DFT results

CaLaAuGa in F-43m, cubic was studied in r²SCAN, where its density of states within about 0.2 eV of the Fermi level equals 0.590 states/eV per atom and its mean Fermi velocity equals 5.195 10⁵ m/s. Pb2SnTi3O9 in P4/mmm, tetragonal was studied in HSE06, where its calculated band gap equals 2.33 eV. Na2MgHgF6 in R3, rhombohedral (R3 configuration, 50% heteroatomic pairs) was studied in PET-MAD-S 1.6 (machine-learned potential), where its formation energy equals -2.82 eV per atom. MgPdGa in P21/c was studied in rev-vdW-DF2, where its density of states within about 0.4 eV of the Fermi level equals 0.288 states/eV per atom. Within r2SCAN+SOC, Lu3Zn4Si2 in P-62m, hexagonal is found to have a volume of 17.6 Å³ per atom. Within r²SCAN, WTeO6 in P6/mmm (+2.4% biaxial strain in the (11-20) plane) is found to have a calculated band gap of 0.17 eV. Within MACE-MPA-0 (machine-learned potential), RbCrS2O8 in P-3, trigonal (remark: without LO-TO splitting) is found to have a highest zone-center phonon of 1163 cm⁻¹. TaSn2Pt2S10 in C2/m was studied in LDA (remark: doubtful: it includes the strain energy of another functional's geometry), where its formation energy equals -0.63 eV per atom. Within PET-OMat-S (machine-learned potential), Ir5CoAl4 in P4/mmm, tetragonal (under 20 GPa) is found to have a volume of 12.6 Å³ per atom. AgGaCl4 in P-1, triclinic was studied in SevenNet-0+D3(BJ) (machine-learned potential), where its volume equals 26.7 Å³ per atom. B13N2 in R-3m was studied in r²SCAN, where its lattice constant a equals 5.482 Å, its lattice constant c equals 12.38 Å, its density equals 2.605 g/cm³ and its mean distance to the nearest neighbour equals 1.598 Å. Measurements on it find a = 5.454, c = 12.254 Å (rhombohedral, boron carbide type, hexagonal setting, powder X-ray diffraction) and a density of 2.666 g/cm³. C4H4TlI3N2 in P-1, triclinic was studied in r2SCAN+rVV10, where its formation energy equals -0.17 eV per atom.